Calculated properties

When CsSCN [Pnma] is calculated with r2SCANh, the cell parameter a is 8.047 Å, the unit-cell edge length b is 6.312 Å and the c-axis lattice parameter is 8.407 Å. In experiments on it, a = 7.978, b = 6.332, c = 8.332 Å (diffraction, on the paper's own axes).

When monoclinic zirconia is calculated with PBE+D3, Reuss's bound, as under hydrostatic pressure, the bulk modulus is 156 GPa. When it is measured, the bulk modulus is 159 GPa (powder, 298 K, synchrotron X-ray diffraction under hydrostatic pressure).

When chalcopyrite copper gallium diselenide [I4̄2d] is calculated with optB88-vdW, the atomic volume is 22.7 Å3/atom. Experimentally, it has a volume of 21.76 Å³/atom (293 K, diffraction).

We ran AM05 on Ga₅Ba₄LiSe₁₂ [P4̄2₁c] and found that its atomic volume is 27.6 Å3/atom. In experiments on Ga5Ba4LiSe12 (P-421c), the volume is 27.35 Å³/atom (93 K, diffraction).